When La3Ni7Cu2 in C2/m is calculated with DFT (PBEsol), the average DOS within approximately ±0.4 eV of the Fermi level is 0.657 states/eV per atom.
When the Zn<sub>Fe</sub> defect in τ4-FeAl<sub>3</sub>Si<sub>2</sub> in Pbcn, No. 60 (25% Zn) is calculated with WC, the average DOS within approximately ±0.4 eV of the Fermi level is 0.296 states/eV per atom.
We ran rev-vdW-DF2 on tetragonal CaMg<sub>4</sub>Au<sub>2</sub> in P4<sub>2</sub>/mnm, No. 136 and found that its average DOS within approximately ±0.4 eV of the Fermi level is 0.413 states/eV per atom.
We ran DFT (r2SCAN) on cubic Ti<sub>3</sub>Si in Pm-3n, No. 223 and found that its average DOS within approximately ±0.4 eV of the Fermi level is 1.348 states/eV per atom.
We ran DFT (r2SCAN) on tetragonal MoPd<sub>12</sub>Au<sub>3</sub> in P4/mmm, No. 123 and found that its average DOS within approximately ±0.4 eV of the Fermi level is 1.014 states/eV per atom.
When hexagonal UAu<sub>2</sub> in P6/mmm, No. 191 is calculated with rVV10 (remark: not the ground state), the average DOS within approximately ±0.4 eV of the Fermi level is 1.543 states/eV per atom, the spin polarization near the Fermi level is 59.24 % and the highest spin magnetic moment among all atomic sites is 1.915 μB. When it is measured, the ordered moment is 1 μB (for U, 2 K, magnetometry and neutron diffraction).
We ran HSE12s on the B<sub>P</sub> defect (site 2 of 2) in hexagonal Ta<sub>5</sub>As<sub>2</sub>P<sub>3</sub> in P-6m2, No. 187 (1 in 9) and found that its average DOS within approximately ±0.4 eV of the Fermi level is 0.277 states/eV per atom.
When the Pt<sub>Ir</sub> defect (next to 4 Ir and 4 Ni) in orthorhombic La<sub>2</sub>Ir<sub>5</sub>Ni<sub>5</sub> in Pmmm, No. 47 (1 in 10) is calculated with r2SCAN-L, the average DOS within approximately ±0.4 eV of the Fermi level is 0.942 states/eV per atom.
When the Sn<sub>Cu</sub> defect in cubic Cu<sub>3</sub>AsS<sub>4</sub> in P-43m, No. 215 (1 in 12) is calculated with r2SCAN+SOC, the average DOS within approximately ±0.4 eV of the Fermi level is 0.385 states/eV per atom.
When the neutral V<sub>Sb</sub> defect in orthorhombic Pd<sub>3</sub>Sb<sub>2</sub> in Ibam, No. 72 (30-atom cell) is calculated with hybrid DFT (HSE06), the average DOS within approximately ±0.4 eV of the Fermi level is 0.337 states/eV per atom.
We ran PBEsol+SOC on AuCu3-type UPb<sub>3</sub> (remark: not the ground state; doubtful) and found that its average DOS within approximately ±0.4 eV of the Fermi level is 1.554 states/eV per atom, its highest spin magnetic moment among all atomic sites is 1.672 μB and its largest absolute orbital contribution to an atom's magnetic moment is 2.913 μB. In experiments on it, the ordered moment is 1.7 μB (for U, roughly).
We ran DFT (PBEsol) on the neutral Sn<sub>Sc</sub> defect in trigonal Sc<sub>3</sub>Cu<sub>4</sub>Sn<sub>2</sub> in P31m, No. 157 (27-atom cell) and found that its average DOS within approximately ±0.4 eV of the Fermi level is 0.545 states/eV per atom.
When hexagonal LaAuSi in P6<sub>3</sub>/mmc, No. 194 is calculated with vdW-DF-cx, the average DOS within approximately ±0.4 eV of the Fermi level is 0.593 states/eV per atom.
We ran HISS on Hg substituting for Au (site 3 of 4) in Au9CuIn2 in P4/mmm (1 in 18) and found that its average DOS within approximately ±0.4 eV of the Fermi level is 0.254 states/eV per atom.
When hexagonal Mg<sub>14</sub>MnGa in P-6m2, No. 187 is calculated with DFT (r2SCAN), the average DOS within approximately ±0.4 eV of the Fermi level is 0.386 states/eV per atom, the spin polarization near the Fermi level is -17.95 % and the highest spin magnetic moment among all atomic sites is 4.375 μB.
When the Cd<sub>Ag</sub> defect in hexagonal Au<sub>3</sub>Ag<sub>2</sub>In<sub>3</sub> in P6<sub>3</sub>/mcm, No. 193 (1 in 8) is calculated with HSE12s, the average DOS within approximately ±0.4 eV of the Fermi level is 0.250 states/eV per atom.
We ran hybrid DFT (HSE06) on the Pt<sub>Cu</sub> defect in trigonal Ag<sub>5</sub>Cu in P-3m1, No. 164 (1 in 4) and found that its average DOS within approximately ±0.4 eV of the Fermi level is 0.223 states/eV per atom.
When Al substituting for Ga in PtPdAgGa in P4mm (1 in 8) is calculated with DFT (r2SCAN), the average DOS within approximately ±0.4 eV of the Fermi level is 0.249 states/eV per atom.
We ran DFT (PBEsol) on the Pb<sub>As</sub> defect (3-fold site) in hexagonal MoNiAs in P-62m, No. 189 (1 in 9) and found that its average DOS within approximately ±0.4 eV of the Fermi level is 0.739 states/eV per atom.
We ran hybrid DFT (HSE06) on the neutral V<sub>Li</sub> defect in trigonal Li<sub>2</sub>UN<sub>2</sub> in P-3m1, No. 164 (30-atom cell) and found that its average DOS within approximately ±0.4 eV of the Fermi level is 0.093 states/eV per atom, its spin polarization near the Fermi level is 99.91 %, its net spin magnetic moment per cell is 11 μB and its highest spin magnetic moment among all atomic sites is 1.528 μB.
We ran DFT (r2SCAN) on the Zr<sub>Hf</sub> defect (site 2 of 3) in monoclinic Hf<sub>5</sub>TiC<sub>2</sub>N<sub>4</sub> in C2/m, No. 12 (20% Zr) and found that its average DOS within approximately ±0.4 eV of the Fermi level is 0.276 states/eV per atom.
We ran DFT (PBEsol) on the Se<sub>P</sub> defect (6-fold site) in hexagonal MgV<sub>6</sub>P<sub>4</sub> in P-6m2, No. 187 (1 in 12) and found that its average DOS within approximately ±0.4 eV of the Fermi level is 0.823 states/eV per atom.
When hexagonal HfNbRh<sub>6</sub> in P-6m2, No. 187 is calculated with DFT (r2SCAN), the average DOS within approximately ±0.4 eV of the Fermi level is 0.787 states/eV per atom.
When the Mo<sub>Ti</sub> defect in orthorhombic Ti<sub>2</sub>Zn<sub>5</sub>Sn in Pbam, No. 55 (1 in 8) is calculated with N12, the average DOS within approximately ±0.4 eV of the Fermi level is 0.418 states/eV per atom.